## orthorhombic Sn2SiGeO8 (Immm, #71)
B3LYP results
calculated band gap E_g: 3.93 eV

## triclinic GeCO4 (P1, #1)
HSE06@PBE results
calculated band gap E_g: 6.14 eV

## Al2SeS (Pmn21)
LDA results
calculated band gap E_g: 1.62 eV

## rhombohedral TaS2 (R-3m, #166), two-dimensional structure, 3-layer stack
LDA (VWN) results
calculated band gap E_g: 0.00 eV

## hexagonal RbPb2AsBr2 (P-6m2, #187)
r2SCAN results
calculated band gap E_g: 0.41 eV

## monoclinic As4SeS5 (Cm, #8)
HSE06+D3(BJ) results
calculated band gap E_g: 1.29 eV

## BC8 Si(001) surface, 13.3 Å layer with hydrogen surface passivation
optB86b-vdW results
remark: doubtful: the gap is so narrow that the bands may be crossed or inverted
calculated band gap E_g: 0.06 eV
measured: bulk Si (Ia-3): band gap 0.03 eV (far-infrared transmission)

## trigonal InGaSe2 (P3m1, #156)
optB86b-vdW results
calculated band gap E_g: 0.28 eV

## tetragonal NbN (I4_1md, #109)
r2SCAN results
calculated band gap E_g: 0.50 eV
measured: NbN (δ, cubic, Fm-3m): band gap 0 eV (a metal, no gap)

## Hf2PbSi (Pmn21), (100) surface, 4.0 Å film
HSE06 results
calculated band gap E_g: 0.00 eV

## orthorhombic AlGaZnO4 (Imma, #74)
r²SCAN+rVV10 results
calculated band gap E_g: 3.93 eV

## orthorhombic Sn2WCrS8 (Pmm2, #25), two-dimensional structure, 2-layer stack
rev-vdW-DF2 results
calculated band gap E_g: 0.00 eV

## TaMo3Se8 (Cm)
r²SCAN+D3(BJ) results
calculated band gap E_g: 0.00 eV

## monoclinic WMo3S8 (Pm, #6), two-dimensional structure, 2-layer stack
HSE06@PBE results
calculated band gap E_g: 1.81 eV

## tetragonal LaB5C (P4mm, #99)
optB88-vdW results
calculated band gap E_g: 0.00 eV

## tetragonal Ru2PtNi(110) surface (P4mm, #99), 3.8 Å thick film
WC results
calculated band gap E_g: 0.00 eV

## tetragonal HfTiO4 (I-4m2, #119)
r²SCAN+rVV10 results
calculated band gap E_g: 2.62 eV
measured: HfTiO4 (orthorhombic, Pbcn): optical gap 3.42 eV (nanostructure, nanocrystalline sputtered film, allowed indirect transition, optical transmission)

## Sr2PbO4-type Cd2SnO4(010) surface, 14.9 Å thick film
PBEsol results
calculated band gap E_g: 0.56 eV

## Sr2HfSnO6 (I4/m)
RPBE results
calculated band gap E_g: 4.61 eV

## trigonal Li2ZnSi3(11-20) surface (P3m1, #156), 4.1 Å thick film
optB86b-vdW results
remark: doubtful: the gap is so narrow that the bands may be crossed or inverted
calculated band gap E_g: 0.11 eV

## HfNbO4 (Pmmn)
optB86b-vdW results
calculated band gap E_g: 0.00 eV

## orthorhombic CsO (Immm, #71)
HSE06@PBE results
calculated band gap E_g: 3.41 eV

## monoclinic Al4As3Sb (Pm, #6)
HSE06 results
calculated band gap E_g: 1.54 eV

## cubic B4PN3 (P-43m, #215)
GW (G₀W₀@PBE) results
calculated band gap E_g: 2.90 eV

## monoclinic SnGeO4 (P2, #3)
HSE03 results
calculated band gap E_g: 3.63 eV

## rhombohedral Al2PAs (R3m, #160)
HSE03 results
calculated band gap E_g: 1.86 eV

## InTe (P63/mmc)
HSE06@PBE results
calculated band gap E_g: 0.92 eV
measured: InTe (P63/mmc): band gap 1.8 eV (film, 2 layers, scanning tunnelling spectroscopy)

## NaCl-type InP(110) surface, 7.8 Å thick film
PBEsol results
calculated band gap E_g: 0.00 eV
measured: bulk InP (phase not stated): band gap 1.34 eV (direct, optical)

## orthorhombic tridymite (SiO2) (C222_1, #20)
AM05 results
calculated band gap E_g: 5.71 eV
measured: SiO2 (phase not stated): band gap 9.0 eV (300 K)

## hexagonal La2O3
HSE06@PBE results
calculated band gap E_g: 5.69 eV
measured: band gap 6.0 eV

## rhombohedral Pb4SnS2Te3 (R-3m, #166)
HSE03 results
calculated band gap E_g: 0.62 eV

## WNb, (100) film, about 10 Å thick, with Re for the outermost Nb
PBE results
calculated band gap E_g: 0.00 eV